Calculations on F₆GaNaTl₂ [P3̄m1] with r2SCAN meta-GGA (remark: doubtful) yield a harmonic average of the effective mass of holes over crystal directions of 2.201 m_e. With r2SCAN meta-GGA, we obtain for HgMgSe2 [Pmc21] (+3.6% biaxial strain in the (001) plane, other dimensions held) a lowest q = 0 optical phonon frequency ν_opt (minus sign if imaginary) of 23.51 cm^-1. With r2SCAN meta-GGA, we obtain for Ge₃RhY [I4mm] a density ρ of 7.209 g/cm³, an average nearest-neighbor distance of 2.541 Å, a lattice parameter along the a axis of 4.345 Å, a c lattice constant of 9.999 Å and an average nearest-neighbor distance at the 5-coordinate Rh site of 2.404 Å. With BEEF-vdW, we obtain for TaNO [I41md] (+1.5% biaxial strain in the (001) plane) a mean atomic volume of 13.6 A^3/atom. When unstrained TaNO (P21/c) is measured, the volume is 10.66 Å³/atom (diffraction). With WC, we obtain for dipotassium sulfide [Fm3̄m] (ε = +3% along [111], all other strain components zero) an E_strained − E_unstrained of 1.715 meV/atom and a uniaxial stress (tension positive) of 0.883 GPa. Calculations on Ca₂ScSe₃ [Immm] with MS-PBEl yield a calculated band gap of 0.00 eV. With r2SCAN meta-GGA, we obtain for ordered Ta₀.₅Nb₀.₅W [C2/m] an electron-phonon resistivity at 300 K of 7.5 μΩ-cm. With DFT (PBEsol), we obtain for CdLi₂MgN₂ [R3m] (remark: without LO-TO splitting) a highest Γ-point phonon frequency of 526 cm^-1. With HISS, we obtain for Ti6IrBi [Pm-3] (+1.5% biaxial strain in the (001) plane) an E_strained − E_unstrained of 7.276 meV/atom and an average in-plane stress (σxx + σyy)/2 (tensile > 0) of 4.448 GPa. With r²SCAN+rVV10, we obtain for B33 NiTi [Cmcm] (-1% biaxial strain in the (001) plane) a mean atomic volume of 13.3 A^3/atom. As measured, unstrained NiTi (P21/m) has a volume of 13.64 Å³/atom (diffraction). Calculations on Mn₃Sn [Pm3̄m] with r2SCAN meta-GGA (remark: not the ground state) yield a magnetic moment per atom of 2.81 Bohr magnetons per atom. Calculations on Na₂RbSe₄Ta [I4̄2m] with LC-ωPBE+SOC yield a calculated band gap of 7.58 eV. With AM05, we obtain for KLi₂Sb [Fm3̄m] a bulk modulus K of 25 GPa. With HLE17, we obtain for AlGaN₄Sc₂ [P4mm] (remark: doubtful) an electron effective mass of 0.33 m_e. Calculations on CdIn₂O₆Sn [R3̄] with r2SCAN meta-GGA (remark: without LO-TO splitting) yield a highest Γ-point phonon frequency of 663 cm^-1. Calculations on AlB₃P₂Sb₂ [P3m1] with WC yield an average DOS within approximately ±0.2 eV of the Fermi level of 0.194 states/eV per atom.